Crystal; Space group; Case; Theory; V/N [Å3/atom]; lab value
Ba3Sc2HfO9; P-3m1; -; r2SCAN; 14.6; -
chalcopyrite CdGeP2; I-42d; -; MACE-MPA-0 (machine-learned potential); 23.2; volume 22.15 Å³/atom (diffraction)
MgZn4O5; Immm; +1% biaxial strain in the (001) plane; PBEsol; 9.8; -
AgCaAs; P-6m2; -; r2SCAN; 22.5; AgCaAs (P-62m): volume 21.32 Å³/atom (diffraction)
ZrGe2; P6_222; -; PET-OMAD-S (machine-learned potential); 17.7; ZrGe2 (Cmcm): volume 17.78 Å³/atom (diffraction)
WHfSe4; P2/m; -; r²SCAN+rVV10; 22.5; -
Au2Nb; P6/mmm; -3% biaxial strain in the (11-20) plane; PET-MAD-S 1.6 (machine-learned potential); 16.6; unstrained Au2Nb (P6/mmm): volume 16.89 Å³/atom (diffraction)
Sc4P3S; Cmmm; -0.8% biaxial strain in the (100) plane; PBEsol; 17.7; -